Computed values

[DFT (PBE)] Ta2SnMgO8 (space group Amm2, #38), biaxially strained by +0.5% in the (010) plane: lattice constant a = 6.392 Å, b-axis length = 5.660 Å, lattice parameter c = 9.430 Å, crystallographic density Dx = 6.162 g/cm³, ⟨dNN⟩ = 1.933 Å, shortest center-to-vertex distance in the Ta coordination polyhedron = 1.838 Å
[PBE+D3(BJ)] 1T-PtSe2 (space group P-3m1, #164), under 3 GPa pressure: lattice constant a = 3.753 Å, lattice parameter c = 4.670 Å, crystallographic density Dx = 10.29 g/cm³, ⟨dNN⟩ = 2.514 Å, shortest center-to-vertex distance in the Pt coordination polyhedron = 2.514 Å, maximum first-shell bond length around platinum = 2.514 Å; vs measured: PtSe2 (CdI2 type, P-3m1) at ambient pressure: a = 3.732, c = 5.072 Å; PtSe2 (P-3m1) at ambient pressure: density = 9.53 g/cm³
[DFT (PBEsol)] CdS (space group P63/mmc, #194): lattice constant a = 3.818 Å, lattice parameter c = 6.376 Å, crystallographic density Dx = 5.962 g/cm³, ⟨dNN⟩ = 2.720 Å; vs measured: CdS (P63mc): density = 4.8 g/cm³ (Ag-activated scintillator)
[DFT (PBEsol)] ordered PdGe0.25Si0.75 (space group Pm, #6), biaxially strained by +2.4% in the (001) plane: lattice constant a = 5.779 Å, b-axis length = 3.520 Å, lattice parameter c = 5.991 Å, crystallographic density Dx = 7.939 g/cm³, ⟨dNN⟩ = 2.458 Å, shortest center-to-vertex distance in the Ge coordination polyhedron = 2.516 Å
[DFT (PBEsol)] Ni3CoSi8 (space group C2/m, #12): lattice constant a = 12.56 Å, b-axis length = 3.793 Å, lattice parameter c = 6.546 Å, crystallographic density Dx = 4.973 g/cm³, ⟨dNN⟩ = 2.301 Å, ∠(a, c) of the conventional cell = 100.2 °
[DFT (PBEsol)] Ta2O5 (space group Cmmm), -0.8% biaxial strain in the (001) plane: lattice constant a = 3.809 Å, b-axis length = 12.90 Å, lattice parameter c = 3.863 Å, crystallographic density Dx = 7.729 g/cm³, ⟨dNN⟩ = 1.923 Å, shortest center-to-vertex distance in the Ta coordination polyhedron = 1.886 Å; vs measured: unstrained Ta2O5 (rhombic): density = 8.2 g/cm³
[DFT (PBEsol)] K3TaNb2O9 (space group Cmmm), +1% uniaxial strain along [010]: lattice constant a = 5.615 Å, b-axis length = 17.09 Å, lattice parameter c = 3.984 Å, crystallographic density Dx = 5.457 g/cm³, ⟨dNN⟩ = 2.158 Å, shortest center-to-vertex distance in the Nb coordination polyhedron = 1.992 Å
[DFT (PBEsol)] FeB-type TiSi (space group Pnma, #62), uniaxial strain ε = +3% along [100]: lattice constant a = 6.648 Å, b-axis length = 3.582 Å, lattice parameter c = 4.940 Å, crystallographic density Dx = 4.288 g/cm³, ⟨dNN⟩ = 2.463 Å, shortest center-to-vertex distance in the Si coordination polyhedron = 2.386 Å; vs measured: TiSi (Pnma): a = 6.55, b = 3.64, c = 4.99 Å (published cell of synthetic TiSi, on the paper's own axes); unstrained TiSi (Pnma): density = 4.21 g/cm³ (X-ray)